Calculated properties

crystal, space group, system, theory, remark, result, observed
orthorhombic ZrYB4, "Immm, orthorhombic", -, r2SCAN meta-GGA, -, energy of formation -0.83 eV per atom, -
L10 PtV, -, -2% [001] uniaxial strain, r2SCAN meta-GGA, -, lattice constant a 2.698 Å; lattice constant c 3.808 Å; density 14.74 g/cm³; mean distance to the nearest neighbour 2.695 Å; shortest distance from Pt to its first shell of neighbours 2.695 Å; longest distance from Pt to its first shell of neighbours 2.698 Å, "unstrained PtV (P4/mmm): a = 2.694, c = 3.88 Å (diffraction)"
trigonal Sn2Cd2CaSr, "P3m1, trigonal", lattice fixed to that of SrCaZn2Sn2, r2SCAN meta-GGA, doubtful: it relaxed to a cell whose proportions differ from the given one's by over 8%, lowest optical phonon at the zone centre (negative if imaginary) 63.50 cm⁻¹, -
MgLaPtAu, R3m, -, DFT (PBEsol), -, elastic constant C13 65.50 GPa; elastic constant C33 107.8 GPa; elastic constant C44 34.71 GPa; Drude plasma energy (mean over directions) 4.562 eV; Drude plasma energy (in the basal plane) 5.052 eV; Drude plasma energy (along c) 3.374 eV, -
C3BrN, P21/m, on the lattice of C3ClN, r2SCAN+D3(BJ), doubtful: it relaxed to a cell whose proportions differ from the given one's by over 8%, lowest optical phonon at the zone centre (negative if imaginary) 50.57 cm⁻¹, -
monoclinic Sn2Ge2STeSe2, "Pm, monoclinic", -, GW (G₀W₀@r2SCAN), -, calculated band gap 1.11 eV, -
MgLi2SnSe3Te, Cm, -, r2SCAN meta-GGA, without LO-TO splitting, top optical phonon 342 cm⁻¹, -
cubic CuLa2Ge, "Fm-3m, cubic", -, DFT (PBEsol), -, density of states within about 0.2 eV of the Fermi level 0.873 states/eV per atom; mean Fermi velocity 2.920 10⁵ m/s; shear modulus (Hill average) 19.08 GPa; Young's modulus (Hill average) 52.03 GPa; elastic constant C11 82.80 GPa; elastic constant C12 53.94 GPa, -
tetragonal GaAl3Cu4Ge4, "I4mm, tetragonal", -, DFT (PBEsol), -, volume 15.5 Å³ per atom, -
Sc2IrNi3, R-3m, -, r2SCAN meta-GGA, -, lattice constant a 4.836 Å; lattice constant c 12.59 Å; density 8.951 g/cm³; mean distance to the nearest neighbour 2.578 Å, -
Mg3Zn2O5, I4/mmm, -, DFT (PBEsol), -, volume 9.5 Å³ per atom, -
tetragonal Bi2Ga3CuSe2, "P-4m2, tetragonal", -, DFT-LDA, -, energy of formation -0.16 eV per atom, -
hexagonal ZrScN, "P-6m2, hexagonal", "+1.5% biaxial strain in (11-20), no Poisson relaxation", HSEsol, -, calculated band gap 0.00 eV, -
rhombohedral CuGeSbTe, "R3m, rhombohedral", applied [0001]–[11-20] shear of +3.6%, TASK, -, density of states within about 0.2 eV of the Fermi level 0.133 states/eV per atom, -
hexagonal ZnRbSb, "P63/mmc, hexagonal", lattice fixed to that of KZnSb, HSE06 hybrid DFT, -, calculated smallest direct gap 1.455 eV, -
hexagonal Cu2Si, "P-62m, hexagonal", lattice fixed to that of Pd2Si, AM05, -, density of states within about 0.2 eV of the Fermi level 0.424 states/eV per atom, -
NaCl, -, -, DFT-LDA, -, volume 20.4 Å³ per atom, "volume 21.99 Å³/atom (293 K, diffraction)"
orthorhombic SnAlInLa, "Pmmm, orthorhombic", -, SCAN+rVV10, doubtful: it includes the strain energy of another functional's geometry, energy of formation -0.54 eV per atom, -
tetragonal SiW, "P4/nmm, tetragonal", -, r2SCAN meta-GGA, -, "resistivity times mean free path, ρλ (in the basal plane) 27.01 10⁻¹⁶ Ω m²; resistivity times mean free path, ρλ (along c) 26.16 10⁻¹⁶ Ω m²", -
cubic CoKCs2H6, "Fm-3m, cubic", -, r2SCAN meta-GGA, -, lowest optical phonon at the zone centre (negative if imaginary) 71.93 cm⁻¹, -
orthorhombic AlCu3, "Pmm2, orthorhombic", -, revTPSS, doubtful: it includes the strain energy of another functional's geometry, energy of formation -0.15 eV per atom, AlCu3 (phase not stated): formation enthalpy -16.8 kcal/mol (298 K)
tetragonal Al2PtMo, "P4/mmm, tetragonal", -, rev-vdW-DF2, -, density of states within about 0.2 eV of the Fermi level 0.657 states/eV per atom; mean Fermi velocity 3.752 10⁵ m/s, -
Hg2PdCu3, P-3m1, -, HSE06 hybrid DFT, -, energy of formation -0.07 eV per atom, -
cubic Fe4MnSc, "F-43m, cubic", -, r2SCAN+rVV10, -, density of states within about 0.4 eV of the Fermi level 1.126 states/eV per atom; spin polarisation near the Fermi level -55.71 %; largest spin moment on one atom 3.815 μB, -